DFT results

Calculations on Gd3CuO6 (P-1) with SevenNet-l3i5+D3(BJ) (machine-learned potential) yield a heat of formation of -2.8 eV atom⁻¹.
Calculations on Sn7Si (R3m) (+1.5% biaxial strain in the (11-20) plane, other dimensions held) with optB88-vdW yield a DOS within ~0.2 eV of EF of 0.094 states/eV per atom.
With r²SCAN, we obtain for ZrV2C2 (Immm) (on the lattice of ZrTa2C2) a mean nearest-neighbor separation of 2.104 Å and a mean distance d_avg of the 4 nearest atoms from the V site of 2.116 Å.
Calculations on tetragonal LuO8Si2Ta (I-4m2, tetragonal) with SG4 yield an electron effective mass of 1.82 mₑ.
Calculations on cubic ordered Al0.875In0.125 (Fm-3m, cubic) with r²SCAN yield a ρ_calc of 3.690 g/cm3, a mean nearest-neighbor separation of 2.891 Å, an a-axis length of 8.177 Å and a mean distance d_avg of the 12 nearest atoms from the Al site of 2.891 Å.
Measurements on unstrained B (R-3m) find a volume of 7.32 Å³/atom (diffraction). Calculations on α-B (R-3m) (+1.2% biaxial strain in the (0001) plane) with r²SCAN yield a cell volume per atom of 7 Å³/atom.
With HISS, we obtain for tetragonal AgMg4Rb3Sb4 (I4mm, tetragonal) a harmonic average of the effective mass of holes over crystal directions of 0.293 mₑ.
With r²SCAN+SOC, we obtain for tetragonal GeYZr (P4/nmm, tetragonal) a cell volume per atom of 23 Å³/atom.
Calculations on tetragonal BiVZr (I4/mmm, tetragonal) (lattice fixed to that of ZrVSb) with GGA-PBEsol yield a softest optical mode frequency at q = 0 (negative if unstable) of 76.48 cm-1.
With r²SCAN, we obtain for monoclinic Ra2S2SeSr (C2/c, monoclinic) a polycrystalline shear wave velocity of 2.109 km/s and an elastic Debye temperature θD of 213.9 K.
With PET-MAD-S 1.6+D3(BJ) (machine-learned potential), we obtain for trigonal Al2AsBP2 (P3m1, trigonal) a stiffness matrix element C44 of 54.51 GPa, a Poisson's ratio from the Hill-averaged bulk and shear moduli of 0.235, an estimated Vickers hardness (empirical correlation) of 9.209 GPa, a longitudinal sound speed in the polycrystalline material of 7.554 km/s, a polycrystalline shear wave velocity of 4.447 km/s and an elastic Debye temperature θD of 558.9 K.
With HISS, we obtain for monoclinic ClHfS2Tl (P21/m, monoclinic) a theoretical band gap of 2.6 eV.
Calculations on Zn2Hf2BiSb (Imma) with r²SCAN yield a heat of formation of -0.3 eV atom⁻¹.
Calculations on orthorhombic ordered Mg0.8Zn0.2O (Immm, orthorhombic) (ε_biax = -1% in the (010) plane) with rigid-ion Morse (force field) yield a strain-induced change in total energy of 2.035 meV/atom and a direction-averaged in-plane stress σip (positive for tension) of -3.546 GPa.
Calculations on orthorhombic CuO2SSi (Pmc21, orthorhombic) with r²SCAN+SOC yield a DOS within ~0.4 eV of EF of 0.234 states/eV per atom, a largest local spin magnetic moment μ_spin of 0.259 Bohr magnetons and a magnitude of the largest atomic orbital magnetic moment of 0.012 Bohr magnetons.
With LDA, we obtain for rhombohedral AuBrCa2O2 (R-3m, rhombohedral) (ε_biax = -3% in the (0001) plane) a cell volume per atom of 18 Å³/atom.
With PET-OMAD-S (machine-learned potential), we obtain for hexagonal Mg6SSe5 (P-62m, hexagonal) a cell volume per atom of 20 Å³/atom.
With optB88-vdW, we obtain for orthorhombic Ca2InPd2 (Immm, orthorhombic) a DOS within ~0.2 eV of EF of 0.579 states/eV per atom.
With rVV10, we obtain for monoclinic ordered Hf0.5Ti0.5Te2 (P2/m, monoclinic) (under an applied pressure of 6 GPa) a DOS within ~0.2 eV of EF of 0.385 states/eV per atom.
With LDA, we obtain for cubic MnSe4Zn3 (P-43m, cubic) a magnetic moment per atom of 0.6 μ_B/atom.
Calculations on CaCu2AlS4 (I-42m) with r²SCAN yield a theoretical band gap of 0.0 eV.
Calculations on rhombohedral I6Na2PbSr (R3, rhombohedral) with GGA-PBEsol yield a softest optical mode frequency at q = 0 (negative if unstable) of 28.30 cm-1, an average electronic part of the relative permittivity of 4.230, a n_avg (long-wavelength limit, mean over directions) of 2.057 and a signed birefringence (nε − nω) of 0.007.
Calculations on trigonal AlGa4P6Tl (P3m1, trigonal) with LDA yield a cell volume per atom of 21 Å³/atom.
Calculations on PbCdSn2Se4 (P2/m) (+1.6% biaxial strain in the (001) plane) with LDA (remark: without LO-TO splitting) yield a highest Γ-point phonon frequency of 152 cm-1.